First-principles data

With LDA, we obtain for STe3W2 in Pmn21 a calculated width of the largest electronic gap close to EF of 0.624 eV and a calculated highest occupied to lowest unoccupied eigenvalue gap of 0.624 eV.
With PBEsol, we obtain for Ti_Mo (site 1 of 2) in beta-magnesium molybdate in C2/m (1 in 4) a calculated width of the largest electronic gap close to EF of 3.006 eV and a calculated highest occupied to lowest unoccupied eigenvalue gap of 0.054 eV. As measured, MgMoO4 (C2/m) has an optical gap of 4.97 eV (the energy at which the edge's Urbach tails converge, from 100 to 500 K, by optical absorption, on a single crystal).
Calculations on KFeO2 in I-42d with PBEsol yield a calculated width of the largest electronic gap close to EF of 1.352 eV and a calculated highest occupied to lowest unoccupied eigenvalue gap of 1.352 eV.
With HSE06, we obtain for neutral In_P (site 1 of 4) in Al3InP4 in Pm (32-atom cell) (remark: doubtful) a calculated width of the largest electronic gap close to EF of 0.597 eV.
Calculations on Li_Hg in BaBr2HgO2Pb in Cm (1 in 4) with HSE06 yield a calculated width of the largest electronic gap close to EF of 2.465 eV, a calculated highest occupied to lowest unoccupied eigenvalue gap of 1.395 eV, a net spin magnetisation per cell of 1 μ_B and a highest spin magnetic moment among all atomic sites of 0.762 μ_B.
With r²SCAN0, we obtain for Te_I (site 3 of 4) in iodine (I) in C2 (1 in 24) (remark: doubtful) a calculated width of the largest electronic gap close to EF of 1.424 eV. Experimentally, undoped I (Cmce) has a band gap of 1.25 eV.
With PBEsol0, we obtain for Cd2MgSeTe2 in C2 a calculated width of the largest electronic gap close to EF of 1.819 eV and a calculated highest occupied to lowest unoccupied eigenvalue gap of 1.819 eV.
With B1WC, we obtain for neutral V_Ga (site 2 of 6) in AlGa6InN8 in P3m1 (48-atom cell) (remark: doubtful: the moment doesn't fit the electron count, so bands are partly filled on this k-mesh) a calculated width of the largest electronic gap close to EF of 0.624 eV, a calculated highest occupied to lowest unoccupied eigenvalue gap of 0.000 eV, a net spin magnetisation per cell of 2 μ_B and a highest spin magnetic moment among all atomic sites of 0.449 μ_B.
With HSE06, we obtain for Pd_Al in rhombohedral perovskite AlBiO3 (1 in 8) a calculated width of the largest electronic gap close to EF of 2.582 eV, a calculated highest occupied to lowest unoccupied eigenvalue gap of 2.582 eV, a net spin magnetisation per cell of 1 μ_B and a highest spin magnetic moment among all atomic sites of 0.622 μ_B.
With mBEEF, we obtain for a neutral O interstitial in MgCdSSe in Cm (36-atom cell) a calculated width of the largest electronic gap close to EF of 2.467 eV and a calculated highest occupied to lowest unoccupied eigenvalue gap of 2.467 eV.
With GFN1-xTB (tight binding), we obtain for Fe substituting for Si in 3C-SiC in F-43m (1 in 27) (remark: doubtful) a calculated width of the largest electronic gap close to EF of 0.806 eV. In experiments on undoped SiC (3C, F-43m), the band gap is 2.39 eV.
Calculations on Nb_Ta in lutetium tantalate (LuTaO4) in P21/c (1 in 8) with B3LYP (remark: doubtful: the cell isn't fully relaxed) yield a calculated width of the largest electronic gap close to EF of 5.549 eV and a calculated highest occupied to lowest unoccupied eigenvalue gap of 5.549 eV.
With HSE06, we obtain for Mg_Li in lithium permanganate (LiMnO4) in Cmcm (1 in 8) a calculated width of the largest electronic gap close to EF of 2.411 eV and a calculated highest occupied to lowest unoccupied eigenvalue gap of 0.000 eV.
Calculations on Sb_Pd (site 2 of 2) in Ba2CaO6Pd3 in Fmmm (1 in 6) with WC yield a calculated width of the largest electronic gap close to EF of 0.450 eV and a calculated highest occupied to lowest unoccupied eigenvalue gap of 0.450 eV.
With HSE06, we obtain for neutral V_Ga (site 2 of 2) in GaInN2 in Cc (32-atom cell) a calculated width of the largest electronic gap close to EF of 0.742 eV, a calculated highest occupied to lowest unoccupied eigenvalue gap of 0.742 eV, a net spin magnetisation per cell of 3 μ_B and a highest spin magnetic moment among all atomic sites of 0.579 μ_B. Experimentally, In0.5Ga0.5N (alloy, wurtzite, P63mc) has a band gap of 1.75 eV (film, 295 K, optical absorption).
With r²SCAN+D3(BJ), we obtain for CsCaN3O6 in R3 a calculated width of the largest electronic gap close to EF of 3.100 eV and a calculated highest occupied to lowest unoccupied eigenvalue gap of 3.100 eV.
With DSH, we obtain for neutral Pb_i in lead chloride (PbCl2) in Fm-3m (24-atom cell) a calculated width of the largest electronic gap close to EF of 2.099 eV and a calculated highest occupied to lowest unoccupied eigenvalue gap of 1.893 eV. Measurements on undoped PbCl2 (orthorhombic, Pnma) find a band gap of 4.88 eV (298 K).
Calculations on LiSc2BiO6 in R3 with HSE06 yield a calculated width of the largest electronic gap close to EF of 3.732 eV and a calculated highest occupied to lowest unoccupied eigenvalue gap of 3.732 eV.
Calculations on GeSi7 in Pmn21 with MS-B86bl yield a calculated width of the largest electronic gap close to EF of 0.848 eV and a calculated highest occupied to lowest unoccupied eigenvalue gap of 0.848 eV.
Calculations on wurtzite InSb in P63mc with HSE06 yield a calculated width of the largest electronic gap close to EF of 0.343 eV and a calculated highest occupied to lowest unoccupied eigenvalue gap of 0.343 eV. As measured, InSb (F-43m) has a band gap of 0.16 eV.
Calculations on O substituting for S in Li2CuAsS4 in I-42m (1 in 20) with HSE06 yield a calculated width of the largest electronic gap close to EF of 2.236 eV and a calculated highest occupied to lowest unoccupied eigenvalue gap of 2.236 eV.
With LDA, we obtain for Se_Cl in CClLa2N3 in Cmmm (1 in 4) (remark: doubtful) a calculated width of the largest electronic gap close to EF of 1.837 eV.
Calculations on Cd2SeTe3Zn2 in C2 with DD-RSH-CAM yield a calculated width of the largest electronic gap close to EF of 1.989 eV and a calculated highest occupied to lowest unoccupied eigenvalue gap of 1.989 eV.
With r²SCAN0, we obtain for Pt2S3Se5V2 in Cm a calculated width of the largest electronic gap close to EF of 1.053 eV, a calculated highest occupied to lowest unoccupied eigenvalue gap of 1.053 eV and a highest spin magnetic moment among all atomic sites of 1.322 μ_B.
With PBEsol, we obtain for CdHg2O6Se in P-1 a calculated width of the largest electronic gap close to EF of 1.085 eV and a calculated highest occupied to lowest unoccupied eigenvalue gap of 1.085 eV.
Calculations on neutral V_Sn (site 3 of 3) in Pb4Se2Sn3Te5 in Cm (42-atom cell) with r²SCAN yield a calculated width of the largest electronic gap close to EF of 0.444 eV and a calculated highest occupied to lowest unoccupied eigenvalue gap of 0.000 eV.
With evGW@r²SCAN, we obtain for neutral V_Tl in AgF6Na2Tl in R3 (40-atom cell) a calculated width of the largest electronic gap close to EF of 5.344 eV and a calculated highest occupied to lowest unoccupied eigenvalue gap of 5.344 eV.
Calculations on Hg_In in wolframite-type indium vanadate (1 in 4) with r²SCANh (remark: doubtful: a hybrid seldom loses a moment, so this one has probably kept a false state from its start) yield a calculated width of the largest electronic gap close to EF of 2.130 eV, a calculated highest occupied to lowest unoccupied eigenvalue gap of 0.000 eV, a net spin magnetisation per cell of 0.000 μ_B and a highest spin magnetic moment among all atomic sites of 0.000 μ_B.
With r²SCAN, we obtain for neutral In_Ga (site 2 of 2) in Al2As7Ga2In3 in P1 (28-atom cell) a calculated width of the largest electronic gap close to EF of 0.910 eV and a calculated highest occupied to lowest unoccupied eigenvalue gap of 0.910 eV.
Calculations on Ga_In in barium indate (Ba2In2O5) in C2/m (1 in 8) with HISS (remark: doubtful: the cell isn't fully relaxed) yield a calculated width of the largest electronic gap close to EF of 4.208 eV and a calculated highest occupied to lowest unoccupied eigenvalue gap of 4.208 eV. Measurements on Ba2In2O5 (Ima2) find an optical gap of 2.94 eV (at an unstated temperature, by diffuse reflectance spectroscopy, on a polycrystal).
Calculations on neutral V_Sr (site 2 of 3) in Bi2OSr4 in P21/m (28-atom cell) with HSE06 yield a calculated width of the largest electronic gap close to EF of 0.809 eV and a calculated highest occupied to lowest unoccupied eigenvalue gap of 0.809 eV.
Calculations on Te_Sn in pyrite-type tin dioxide (1 in 8) with HSE06 yield a calculated width of the largest electronic gap close to EF of 2.485 eV and a calculated highest occupied to lowest unoccupied eigenvalue gap of 2.485 eV. In the lab, undoped SnO2 (P42/mnm) shows a band gap of 3.5 eV (approximate).